K6O2IBr (space group P4/mmm)
functional: r2SCAN+rVV10
specific heat cv at 298 K: 0.503 J/(g K)

ZnScRhO4 (space group Imma)
functional: r²SCAN
E above hull: 5 meV atom⁻¹
cohesive energy: 5.36 eV atom⁻¹
ρ: 5.81 g/cm3

LaFeGe3 (space group I4mm)
functional: r²SCAN
avg. on-site spring constant k of La: 98 N/m
avg. on-site spring constant k of Fe: 188 N/m
avg. on-site spring constant k of Ge: 103 N/m

La2TiTaN5 (space group Cmc21)
functional: r²SCAN
nearest-neighbour Ti–N distance: 1.87 angstrom
nearest-neighbour Ta–N distance: 1.96 angstrom
nearest-neighbour La–N distance: 2.41 angstrom

AgFe(CO3)2 (space group R-3), at 600 K
functional: r2SCAN+U
upper cut-off frequency enclosing 50% of the integrated spectral thermal conductivity κ(ω) for 100 nm grains: 66 cm^-1
upper cut-off frequency enclosing 90% of the integrated spectral thermal conductivity κ(ω) for 100 nm grains: 216 cm^-1

magnesite (MgCO3), at 300 kelvin
functional: r²SCAN
lattice contribution to the thermal conductivity parallel to a: 18 W/mK
lattice thermal conductivity κl in the b direction: 18 W/mK
lattice thermal conductivity along the c axis: 18 W/mK
experiment: thermal conductivity = 7.32 W/(m K) (polycrystal, 99% dense, 308 K, steady state), thermal conductivity = 7.95 W/(m K) (polycrystal, 99% dense, 308 K, measured on a machined disk)

K3CaHP2O8 (space group C2/m), holes
functional: HSE06 with spin–orbit coupling
Seebeck coefficient S at room temperature and doping concentration 1e+18 cm⁻³: 675 μV K⁻¹
Seebeck coefficient S at room temperature and doping concentration 1e+19 cm⁻³: 477 μV K⁻¹
Seebeck coefficient S at room temperature and doping concentration 1e+20 cm⁻³: 281 μV K⁻¹
Seebeck coefficient S at room temperature and doping concentration 1e+21 cm⁻³: 114 μV K⁻¹

CuSeO3 (space group P21/c), at 300 kelvin
functional: r2SCAN+rVV10
median group velocity of heat-carrying phonons along the direction of highest thermal conductivity: 2.0 km s⁻¹
median τph (heat carriers, highest-κ direction): 11 ps